Task: estimate the MACE-MPA-0 (machine-learned potential) result for trigonal Ga5In3N8 [P3m1, No. 156].
Answer: cell volume per atom 13.3 Å^3/atom

Q: What does PBEsol give for rhombohedral GaO6V3 [R3, No. 146]?
A: The transverse acoustic velocity vT in polycrystalline form is 3.141 km s⁻¹ and the Debye characteristic temperature from elastic data is 493.9 K.

Task: estimate the HSE06 result for trigonal Hf3SSe5 [P3m1, No. 156].
Answer: calculated energy band gap 1.18 eV

Q: What does PBEsol give for In3Al2Sb2As3 [R3m] (-2% uniaxial strain along [1-100])?
A: The cell volume per atom is 28.3 Å^3/atom.

Task: estimate the PBEsol+D3 result for tetragonal BrH4N (+0.75% uniaxial strain along [100]).
Answer: strain energy 0.074 meV per atom and tension-positive uniaxial stress 0.303 GPa

Task: estimate the DD-r2SCANH result for zinc blende MgO.
Answer: calculated energy band gap 7.09 eV
Experimentally, MgO (rock salt, Fm-3m) has a band gap of 7.7 eV.

Q: What does HSE06 give for orthorhombic AlCdGaSc [Pmmm, No. 47] (on the lattice of ScZnGaAl)?
A: The calculated energy band gap is 0.00 eV.

Q: What does HSE06 give for triclinic Ba4GeO12Si3 [P1, No. 1]?
A: The bulk elastic modulus is 56 GPa.

Q: What does r2SCAN+D3(BJ) give for trigonal Pt2SSe5Ta [P3m1, No. 156] (-0.8% biaxial strain in the (0001) plane)?
A: The cell volume per atom is 21.3 Å^3/atom.

Q: What does r²SCAN give for orthorhombic Cd3HgS3Te [Pmm2, No. 25]?
A: The conduction-band effective mass is 0.08 m_e.

Task: estimate the PBEsol result for tetragonal Li2RaSe4Si [I-42m, No. 121].
Answer: cell volume per atom 25.4 Å^3/atom

Q: What does PET-OMat-S (machine-learned potential) give for LaPtTe [P-6m2] (remark: without LO-TO splitting)?
A: The highest phonon wavenumber at q = 0 (without LO–TO splitting) is 169 cm^-1.

Task: estimate the LAK result for Ba2Cd4P2SbAs [I4mm] (remark: doubtful: it includes the strain energy of another functional's geometry).
Answer: formation energy per atom -0.59 eV per atom

Task: estimate the HSE06 result for tetragonal Al5TaTiZr [P4/mmm, No. 123].
Answer: bulk elastic modulus 123 GPa

Task: estimate the MACE-MPA-0 (machine-learned potential) result for VTa3Nb2C6 [P3m1].
Answer: Hill-averaged shear modulus GH 195.9 GPa, VRH Young's modulus 493.0 GPa, elastic constant C11 595.0 GPa, elastic constant C12 199.7 GPa, elastic constant C13 231.6 GPa and elastic constant C33 541.6 GPa

Task: estimate the LDA result for trigonal Ca2P2Sr [P-3m1, No. 164] (remark: doubtful: it includes the strain energy of another functional's geometry).
Answer: formation energy per atom -1.19 eV per atom

Q: What does DD-PBE0 give for monoclinic GaO4Rb2Sc [P2/m, No. 10] (on the lattice of K2GaScO4)?
A: The calculated energy band gap is 5.89 eV.

Task: estimate the PBEsol result for tetragonal F4FeLi [I-4, No. 82] (remark: without LO-TO splitting).
Answer: highest phonon wavenumber at q = 0 (without LO–TO splitting) 618 cm^-1

Task: estimate the r2SCAN+D3(BJ)-ATM+SOC result for tetragonal AlBaGaSe4 [P4/nbm, No. 125] (+1.5% biaxial strain in the (001) plane).
Answer: cell volume per atom 29.4 Å^3/atom

Task: estimate the LDA result for orthorhombic Ge3Si7 [Imm2, No. 44] (on the lattice of Sn3Si7).
Answer: calculated energy band gap 0.56 eV
In the lab, Si0.7Ge0.3 (alloy, amorphous) shows an optical gap of 1.55 eV (film, hydrogenated (a-Si1-xGex:H), glow discharge).

Task: estimate the vdW-DF2 result for tetragonal CuIrLaP2 [I-4m2, No. 119] (remark: doubtful: it relaxed to a cell whose proportions differ from the given one's by over 8%).
Answer: formation energy per atom -0.67 eV per atom

Q: What does PBEsol give for tetragonal AgAsCuO4 [I-4, No. 82]?
A: The net magnetization is 0.13 μB per atom.

Q: What does evGW0@r2SCAN give for tetragonal Mg2Na2PSb [P4mm, No. 99]?
A: The calculated direct band gap is 1.945 eV.

Task: estimate the BLYP result for monoclinic FLa2NSe [C2/m, No. 12] (remark: doubtful: it includes the strain energy of another functional's geometry).
Answer: formation energy per atom -2.52 eV per atom

Q: What does r²SCAN give for tetragonal Ba2OSnSr [P4/mmm, No. 123]?
A: The formation energy per atom is -1.63 eV per atom.

Q: What does PBEsol give for tetragonal CoTa2 [I4/mcm, No. 140] (+2% biaxial strain in the (110) plane)?
A: The cell volume per atom is 15.3 Å^3/atom.
In the lab, unstrained CoTa2 (I4/mcm) shows a volume of 15.49 Å³/atom (diffraction).

Task: estimate the r²SCAN result for trigonal Cu2GaO4Sc [P-3m1, No. 164] (at 8 GPa).
Answer: ΔV/V0 -4.761 %

Task: estimate the r²SCAN result for trigonal CN3Nb2Ta2 [P3m1, No. 156].
Answer: DOS within ~0.2 eV of EF 0.488 states/eV per atom

Q: What does DD-r2SCANH give for rhombohedral AlCl6In2Rb [R3, No. 146]?
A: The calculated direct band gap is 5.561 eV.

Q: What does AM05 give for rhombohedral BiI6In2Na [R3, No. 146]?
A: The calculated energy band gap is 1.72 eV.

Task: estimate the DD-RSH-CAM+SOC result for orthorhombic Cd3STe3Zn [Pmm2, No. 25] (+2% uniaxial strain along [001], other dimensions held).
Answer: calculated direct band gap 1.311 eV

Task: estimate the PBEsol result for triclinic Al2Ga2SeTe5 [P1, No. 1] (remark: doubtful).
Answer: conduction-band effective mass 0.43 m_e